Simulation summary

* Zn2Na3SbO6 (#12): r2SCAN meta-GGA average volume per atom 11.1 Å³ per atom
* Ba4Hg2Te3 (P-3m1): r2SCAN+rVV10 average volume per atom 39.7 Å³ per atom
* ScNaSe2 (#166): r2SCAN+rVV10 average volume per atom 22.6 Å³ per atom
* MgTe (F-43m): r2SCAN+rVV10 average volume per atom 33.4 Å³ per atom; vs experiment: MgTe (P63mc): volume 32.42 Å³/atom (diffraction)
* trisodium phosphate (Na3PO4) (#121), spin-unpolarized: r2SCAN meta-GGA average volume per atom 12.7 Å³ per atom
* RhCa2H6 (#225): r2SCAN+rVV10 average volume per atom 10.2 Å³ per atom
* TlRbTe3 (#15): r2SCAN+rVV10 average volume per atom 36.6 Å³ per atom
* NdRh3B2 (P6/mmm): r2SCAN+rVV10 average volume per atom 13.3 Å³ per atom; vs experiment: volume 13.33 Å³/atom (diffraction)
* K2Nb2WO9 (P3m1): r2SCAN meta-GGA average volume per atom 13.3 Å³ per atom
* CaPd2As2 (P4/mmm): r2SCAN meta-GGA average volume per atom 19.2 Å³ per atom
* SrSn2As2 (P63mc): r2SCAN+rVV10 average volume per atom 28.5 Å³ per atom; vs experiment: SrSn2As2 (R3m): volume 27.27 Å³/atom (diffraction)
* Sn2AsS (R-3m): r2SCAN meta-GGA average volume per atom 23.9 Å³ per atom
* WTaNaB6 (#166): r2SCAN meta-GGA average volume per atom 9.0 Å³ per atom
* nevskite (bismuth monoselenide): r2SCAN+rVV10 average volume per atom 30.1 Å³ per atom; vs experiment: BiSe (Fm-3m): volume 26.87 Å³/atom (diffraction)
* InBiSe3 (#160): r2SCAN+rVV10 average volume per atom 29.4 Å³ per atom
* tellurium tetrafluoride (TeF4) (#19): r2SCAN meta-GGA average volume per atom 15.6 Å³ per atom; vs experiment: volume 16.07 Å³/atom (diffraction)